Q: What does r2SCAN meta-GGA give for B2 ZrRu?
A: The volume is 17.3 Å³ per atom.
Experiment gives it a volume of 17.16 Å³/atom (diffraction).

Task: estimate the DFT (PBEsol) result for antifluorite sodium monoxide.
Answer: volume 14.1 Å³ per atom
When Na2O (Fm-3m) is measured, the volume is 14.25 Å³/atom (diffraction).

Q: What does DFT-LDA give for Cs2HF [P4/mmm, No. 123]?
A: The volume is 25.6 Å³ per atom.

Q: What does PET-OMat-S (machine-learned potential) give for NaCl-type strontium monosulfide?
A: The volume is 27.9 Å³ per atom.
As measured, it has a volume of 27.14 Å³/atom (diffraction).

Task: estimate the DFT-LDA result for face-centered cubic platinum.
Answer: volume 14.7 Å³ per atom
When it is measured, the volume is 15.09 Å³/atom (diffraction).

Q: What does PET-OMAD-S (machine-learned potential) give for Sc4S3N [Pm-3m]?
A: The volume is 15.5 Å³ per atom.

Task: estimate the DFT (PBEsol) result for chalcopyrite-type zinc tin diphosphide.
Answer: volume 22.3 Å³ per atom

Task: estimate the LAK result for zinc-blende gallium(III) antimonide.
Answer: volume 30.6 Å³ per atom

Q: What does DFT (PBEsol) give for rock-salt barium monoselenide ((001) in-plane biaxial strain of -1%)?
A: The volume is 34.7 Å³ per atom.
Measurements on unstrained BaSe (Fm-3m) find a volume of 35.94 Å³/atom (diffraction).

Task: estimate the rigid-ion Morse (force field) result for MgZnO2 [P-4m2, No. 115] ((100) in-plane biaxial strain of -1%).
Answer: volume 11.8 Å³ per atom

Q: What does DFT-LDA give for Sc2AlN3 [P-3m1, No. 164]?
A: The volume is 9.9 Å³ per atom.

Q: What does DFT (PBEsol) give for Co4GeSi3 [R3, No. 146]?
A: The volume is 10.9 Å³ per atom.

Q: What does DFT (PBEsol) give for half-Heusler TiNiGe [F-43m, No. 216] (at 6 GPa)?
A: The volume is 14.1 Å³ per atom.

Q: What does r2SCAN meta-GGA give for CsCl-type IrAl (at 8 GPa)?
A: The volume is 13.0 Å³ per atom.

Task: estimate the PET-MAD-S 1.6 (machine-learned potential) result for CuMgAs [P4/nmm, No. 129].
Answer: volume 17.2 Å³ per atom
As measured, it has a volume of 16.31 Å³/atom (diffraction).

Q: What does DFT (PBEsol) give for Ca2BeN2 [I4/mmm, No. 139]?
A: The volume is 14.2 Å³ per atom.